Simulation summary

[r²SCAN] LuMgNi₄ (F4̄3m, cubic): cell volume per atom = 13.5 Å^3/atom
[r2SCAN+rVV10] BiAs₃Te₆ (R3̄m, rhombohedral): calculated band gap = 0.24 eV
[r2SCAN+D3] BaAl₂Si₂ (Pnma, orthorhombic): density = 3.57 g/cm3, formation energy with respect to competing phases = -88 meV/atom, electronic DOS g(E_F) = 0.07 per eV per atom
[r2SCAN+rVV10] scheelite-type KOsO₄: maximum local moment m_max = 0.29 μB, saturation magnetisation μ_0M_s = 0.00 T, energy gain of the FM state over the most stable alternative spin configuration = -15 meV per magnetic atom
[GGA-PBE] Ba₄Fe₂S₄I₅ (I4/m, tetragonal): heat of formation = -1.51 eV atom⁻¹
[HSE] NaLu₂HF₆ (C2/m, monoclinic): heat of formation = -3.46 eV atom⁻¹
[GGA-PBEsol] Ti₅Be₂B₄ (Immm, orthorhombic): cell volume per atom = 10.7 Å^3/atom
[r2SCAN+U] BaLaAgFeO₅ (Pmmm, orthorhombic): density = 6.79 g/cm3, formation energy with respect to competing phases = 83 meV/atom
[PBE against the same mixture] Ba₂Pt₃O₈ (C2/m, monoclinic), compare: mixture: ΔE_PBE vs. competing-phase mixture = 14 meV/atom
[r2SCAN+U] FeS2O6F2 (C2): heat of formation = -1.68 eV atom⁻¹
[HSE] PdPS (Cmc21): calculated band gap = 1.46 eV; vs lab value: PdPS (Pbcn): band gap = 1.4 eV (single crystal, 300 to 450 K, thermal gap, twice the activation energy, resistivity vs temperature)
[r2SCAN+U] CaFeO3 (P-1): maximum local moment m_max = 3.25 μB, saturation magnetisation μ_0M_s = 0.00 T, energy gain of the FM state over the most stable alternative spin configuration = -66 meV per magnetic atom; vs lab value: CaFeO3 (Pnma): ordered moment = 3.5 μB (for Fe, the larger of two Fe moments, in a spiral model, at 15 K, by neutron diffraction, on a powder)
[r2SCAN+rVV10] PtBrCl (P-1): density = 6.84 g/cm3, formation energy with respect to competing phases = 61 meV/atom, cohesive energy per atom = 3.36 eV atom⁻¹
[r2SCANh] SrInGeH (P3m1): calculated band gap = 1.14 eV
[r²SCAN] CaPt5Sb (R-3m): density = 14.77 g/cm3, formation energy with respect to competing phases = 58 meV/atom, cohesive energy per atom = 5.28 eV atom⁻¹, electronic DOS g(E_F) = 0.70 per eV per atom
[r2SCAN+U+rVV10] cubic cesium manganese chloride: calculated smallest direct band-gap energy E_g,dir = 4.78 eV